Computed values

AuCuAgIn4 (space group P1) by MACE-MPA-0 (machine-learned potential) => mean atomic volume 22 Å³ per atom
BiSiTe₃, Sn_Bi defect in a sheet, substitution level 1/6 by LDA (remark: doubtful: it includes the strain energy of another functional's geometry) => substitution energy E_sub 0.2 eV
IrPd₂Te₆(101̄0) surface (space group P3̄1m, no. 162), 18.5 Å thick by PBEsol => WF 4.7 eV
Cu3Au-type Pt₃Sn(111) surface, 9.3 Å thick by PBEsol => electronic DOS in a window of about ±0.2 eV centered on the Fermi energy 0.824 states/eV per atom
cadmium(II) iodide, Ag_Cd defect in a sheet, substitution level 1/16 by r2SCAN => net magnetic moment of the simulation cell (spin only) 1 Bohr magnetons, maximum spin magnetic moment on a single atom 0.174 Bohr magnetons
AlNTi₂ (space group P6₃/mmc, no. 194), Nb_Ti defect, substitution level 1/16 by HSE06 => electronic DOS in a window of about ±0.4 eV centered on the Fermi energy 0.320 states/eV per atom
Ag₂Cl₆InNa (space group R3, no. 146) by LDA => calculated widest band gap in the vicinity of the Fermi level 1.669 eV, calculated HOMO-LUMO gap 1.669 eV
AuInNiRh (space group F4̄3m, no. 216), Cd_Au defect, substitution level 1/8 by HSE06 => electronic DOS in a window of about ±0.4 eV centered on the Fermi energy 0.267 states/eV per atom
Al₂LaY₄, thin film exposing the (112̄0) face, ~8 Å thick, indexed on the ordered crystal's axes, outermost Al replaced by Ga by HSE06 => electronic DOS in a window of about ±0.2 eV centered on the Fermi energy 0.862 states/eV per atom
BaBiCaCuO₅ (space group P4mm, no. 99), La_Ca defect, substitution level 1/4 by PBEsol => length of lattice vector a 3.964 angstrom, c lattice constant 8.685 angstrom, average bond length at the dopant site (8 nearest neighbors) 2.503 angstrom, per-atom volume change ΔV/V0 0.872 %
In₃Ir₂TiZr₂(010) surface (space group Amm2, no. 38), 6.4 Å thick by LDA => WF 3.9 eV
N₅Ta₄, thin film exposing the (100) face, ca. 14 Å thick by PBEsol => length of lattice vector a 4.259 angstrom, lattice parameter b 6.821 angstrom, average nearest-neighbour interatomic distance 2.056 angstrom, separation of the outermost nuclei along the surface normal 13.13 angstrom
Hg₄Se₂Te₃Zn(100) surface (space group Imm2, no. 44), 8.9 Å thick by PBEsol => surface energy per unit area 0.2 J/m²
Mn₃Se₄Te₂ (space group P3m1, no. 156), neutral Va_Mn defect (site 2 of 3), periodic cell with 36 atoms by HSE06 => maximum spin magnetic moment on a single atom 3.920 Bohr magnetons
Ba₆NNa₁₆ (space group Im3̄m, no. 229), neutral Ba_Na defect (8-fold site), 46-atom supercell, referenced to the pure elements by r2SCAN+SOC (remark: doubtful: it includes the strain energy of another functional's geometry) => defect formation enthalpy ΔHf 0.3 eV
Mg₆NSi₂(111) surface (space group Fm3̄m, no. 225), 19.5 Å thick by LDA => WF 4.1 eV
CuGa₄InSe₈ (space group P4̄2m, no. 111), neutral Hᵢ defect, 28-atom supercell, referenced to the pure elements by LDA (remark: doubtful: it includes the strain energy of another functional's geometry) => defect formation enthalpy ΔHf 0.8 eV
BiSb₅Se₂Te₇ (space group P3m1, no. 156), neutral Va_Sb defect (site 5 of 5), periodic cell with 45 atoms by r2SCAN+D3(BJ) => average outward movement of the atoms coordinating the defect site -0.011 angstrom, maximum change in position of a host atom 0.214 angstrom
Cu5ZnO8 (space group I-4m2), Cd substituting for Cu (4-fold site), 1 in 10 by mBEEF (remark: doubtful: it includes the strain energy of another functional's geometry) => substitution energy E_sub -1.0 eV
S₇SeSn₃Zr (space group Pm, no. 6), neutral Va_S defect (site 3 of 7), 36-atom supercell, referenced to the pure elements by BEEF-vdW (remark: doubtful: it includes the strain energy of another functional's geometry) => defect formation enthalpy ΔHf 1.3 eV
cesium hexafluoroiodate(V) (space group R3̄, no. 148) by PET-MAD-S 1.6 (machine-learned potential) => modulus of rigidity (Hill average) 8.63 GPa, aggregate Young's modulus Y (VRH) 21.42 GPa, elastic stiffness coefficient c11 32.72 GPa, elastic stiffness coefficient c12 8.12 GPa, elastic stiffness coefficient c13 2.67 GPa, elastic stiffness coefficient c33 32.32 GPa
As₃Ga₂In(100) surface (space group C2, no. 5), 18.4 Å thick by HSE06 => average nearest-neighbour interatomic distance 2.482 angstrom, extent of the slab's atomic coordinates along the surface normal 16.89 angstrom, shortest interatomic distance 2.417 angstrom
aluminium antimonide(010) surface (space group Cm, no. 8), 9.6 Å thick by TM => calculated Eg 0.0 eV; vs measured: bulk AlSb (cubic, F-43m): band gap = 1.62 eV (298 K)
Hf4IrAs (space group P4/mcc), (101) surface, 4.2 Å film by r2SCAN => WF 3.8 eV
Nb2Ru3In (space group P4/mmm), neutral Ru-on-In antisite, 24-atom cell, from the pure elements by rev-vdW-DF2 (remark: doubtful: it includes the strain energy of another functional's geometry) => defect formation enthalpy ΔHf 1.8 eV
kesterite CZGS, Ni_Ge defect, substitution level 1/5 by r2SCANh => calculated widest band gap in the vicinity of the Fermi level 0.708 eV, calculated HOMO-LUMO gap 0.000 eV, net magnetic moment of the simulation cell (spin only) 2 Bohr magnetons, maximum spin magnetic moment on a single atom 1.428 Bohr magnetons; vs measured: undoped Cu2ZnGeS4 (I-4): band gap = 2.07 eV (300 K, optical transmission)
Co₂IrTi₃(101) surface (space group P4/mmm, no. 123), 8.4 Å thick by PBEsol => net magnetic moment μ 0.3 μ_B/atom
wurtzite-stannite copper cadmium germanium sulfide (space group Pmn2₁, no. 31), Ga_Cd defect, substitution level 1/4 by HSE06 => calculated widest band gap in the vicinity of the Fermi level 1.217 eV, calculated HOMO-LUMO gap 0.000 eV; vs measured: undoped Cu2CdGeS4 (orthorhombic, Pmn21): band gap = 2.05 eV
HfNZr₂ (space group C2/m, no. 12) by r2SCAN => electronic DOS in a window of about ±0.4 eV centered on the Fermi energy 0.526 states/eV per atom
BaCu₄P₂ (space group R3̄m, no. 166) by SG4 (remark: doubtful: it includes the strain energy of another functional's geometry) => formation energy from the elements -0.4 eV per atom
Ge₅Si (space group P31m, no. 157) by r2SCAN => formation energy from the elements 0.0 eV per atom
AgPd₂Sb, thin film exposing the (110) face, ~9 Å thick, indexed on the ordered crystal's axes, outermost Ag replaced by Li by PBEsol (remark: doubtful) => electronic DOS in a window of about ±0.2 eV centered on the Fermi energy 0.414 states/eV per atom